Computed values

According to GGA-PBEsol, Hg4STe3 (space group R3m) (on the lattice of Cd4STe3) has a density of electronic states g(E) within roughly 0.2 eV on either side of the Fermi level of 0.061 states/eV per atom.
At the r2SCAN meta-GGA level, Li₂PtSc (space group P4/mmm) (under 10 GPa pressure) shows a density of electronic states g(E) within roughly 0.2 eV on either side of the Fermi level of 0.512 states/eV per atom and an average Fermi velocity of 4.571 10⁵ m/s.
According to GGA-PBEsol, AuV₈ (space group I4/mmm) (biaxially strained by +2% in the (001) plane, cell otherwise fixed) has a density of electronic states g(E) within roughly 0.2 eV on either side of the Fermi level of 1.050 states/eV per atom, a ΔE vs. the undeformed cell of 14.39 meV per atom and a mean biaxial stress (tension positive) of 8.208 GPa.
According to BLYP, SrCu4Ag (space group F-43m) (on the lattice of SrPd4Ag) has a density of electronic states g(E) within roughly 0.2 eV on either side of the Fermi level of 0.482 states/eV per atom.
According to HSE06 hybrid DFT, Cu3Te2 (space group P-3m1) (on the lattice of Ag3Te2) has a density of electronic states g(E) within roughly 0.2 eV on either side of the Fermi level of 0.423 states/eV per atom.
According to DFT-LDA, PbGeSi4 (space group P3m1) has a density of electronic states g(E) within roughly 0.2 eV on either side of the Fermi level of 0.123 states/eV per atom.
According to MS-B86bl, Ta (space group Im-3m) (-1.5% biaxial strain in the (111) plane) has a density of electronic states g(E) within roughly 0.2 eV on either side of the Fermi level of 1.327 states/eV per atom, an average Fermi velocity of 6.085 10⁵ m/s, an isotropically averaged Drude plasma energy of 9.255 eV, an intraband plasma energy for polarisation parallel to the basal plane of 9.245 eV, a Drude plasma frequency for light polarized along c of 9.275 eV and a direction-averaged ρλ of 4.073 10⁻¹⁶ Ω m². Measurements on unstrained Ta (Im-3m) find a plasma energy of 7.2 eV (295 K, Drude fit) and a plasma energy of 6.2 eV.
According to HSE06 hybrid DFT, W3MoN4 (space group P3m1) has a density of electronic states g(E) within roughly 0.2 eV on either side of the Fermi level of 0.509 states/eV per atom.
According to r2SCAN+SOC, Hf₂Ge (space group I4/mcm) ((001)-plane biaxial strain: -2%) has a density of electronic states g(E) within roughly 0.2 eV on either side of the Fermi level of 0.388 states/eV per atom and a mean biaxial stress (tension positive) of -6.640 GPa.
At the AM05 level, β-Cu₃Ti (under uniaxial strain of -1% in the [010] direction) shows a density of electronic states g(E) within roughly 0.2 eV on either side of the Fermi level of 0.672 states/eV per atom.
According to mBEEF, BePb₂S₃ (space group Immm) has a density of electronic states g(E) within roughly 0.2 eV on either side of the Fermi level of 0.066 states/eV per atom.
According to HSE06 hybrid DFT, Ga₄PNSb₂ (space group Pmm2) has a density of electronic states g(E) within roughly 0.2 eV on either side of the Fermi level of 0.052 states/eV per atom.
According to GGA-PBEsol, CuSrBaSb₂ (space group Cmc2₁) has a density of electronic states g(E) within roughly 0.2 eV on either side of the Fermi level of 0.590 states/eV per atom, a G_VRH of 16.54 GPa, an aggregate Young's modulus Y (VRH) of 43.28 GPa, a Poisson's ratio (Voigt–Reuss–Hill average) of 0.308, a longitudinal sound velocity v_l (polycrystalline) of 3.271 km/s and a shear sound speed (polycrystalline) of 1.722 km/s.
At the GGA-PBEsol level, Sc₃Sb₂Se (space group Immm) (under uniaxial strain of -2.4% in the [100] direction) shows a density of electronic states g(E) within roughly 0.2 eV on either side of the Fermi level of 0.368 states/eV per atom, a ΔE vs. the undeformed cell of 3.626 meV per atom and a σ (uniaxial, tension positive) of -2.162 GPa.
At the HSE06 hybrid DFT level, RhNiP (space group P-62m) (remark: doubtful: the k-mesh, or the interpolation on it, may be too coarse) shows a density of electronic states g(E) within roughly 0.2 eV on either side of the Fermi level of 0.289 states/eV per atom.
According to LDA (VWN), TaVGa (space group Imma) (+1% biaxial strain in the (100) plane) has a density of electronic states g(E) within roughly 0.2 eV on either side of the Fermi level of 0.766 states/eV per atom.
At the HSE06 hybrid DFT level, SnCSi (space group Imm2) ((001)-plane biaxial strain: +1.2%) shows a density of electronic states g(E) within roughly 0.2 eV on either side of the Fermi level of 0.112 states/eV per atom, a ΔE vs. the undeformed cell of 2.752 meV per atom and a mean biaxial stress (tension positive) of 2.057 GPa.
According to HISS, V₂TaSiC₄ (space group P3m1) has a density of electronic states g(E) within roughly 0.2 eV on either side of the Fermi level of 0.381 states/eV per atom.
At the GGA-PBEsol level, AuNiMg₂ (space group Fm3̄m) shows a density of electronic states g(E) within roughly 0.2 eV on either side of the Fermi level of 0.422 states/eV per atom, an average Fermi velocity of 8.143 10⁵ m/s, a G_VRH of 27.84 GPa, an aggregate Young's modulus Y (VRH) of 76.18 GPa, a C11 of 103.6 GPa and a C12 of 92.53 GPa.
According to GGA-PBEsol, GaMg₂La₃ (space group P3̄m1) has a density of electronic states g(E) within roughly 0.2 eV on either side of the Fermi level of 0.957 states/eV per atom, a G_VRH of 24.30 GPa, an aggregate Young's modulus Y (VRH) of 61.20 GPa, a C11 of 85.94 GPa, a C12 of 25.96 GPa and a C13 of 15.51 GPa.
According to DFT-LDA, NbCu2Al3 (space group P4/mmm) has a density of electronic states g(E) within roughly 0.2 eV on either side of the Fermi level of 0.391 states/eV per atom.
According to HSE06 hybrid DFT, BaMn2Sb2 (space group I4/mmm) (remark: not the ground state; doubtful: it relaxed to a cell whose proportions differ from the given one's by over 8%) has a density of electronic states g(E) within roughly 0.2 eV on either side of the Fermi level of 0.133 states/eV per atom, a spin polarisation near the Fermi level of -15.15 % and a largest on-site spin moment of 4.642 μB. Measurements on it find an ordered moment of 3.83 μB (tetragonal ThCr2Si2-type, single crystal, for Mn, 6 K, single-crystal neutron diffraction).
At the GGA-PBEsol level, Al₄NiRhRu₂ (space group Pmm2) (-3% uniaxial deformation along [100], cell otherwise fixed) (remark: doubtful: the average over energy may be far from the value at the Fermi level itself, and can even change the other way) shows a density of electronic states g(E) within roughly 0.2 eV on either side of the Fermi level of 0.257 states/eV per atom.
At the r2SCAN meta-GGA level, ZnCo₂Ba₂ (space group R3̄m) shows a density of electronic states g(E) within roughly 0.2 eV on either side of the Fermi level of 0.507 states/eV per atom, a spin polarisation near the Fermi level of 32.10 % and a largest on-site spin moment of 1.736 μB.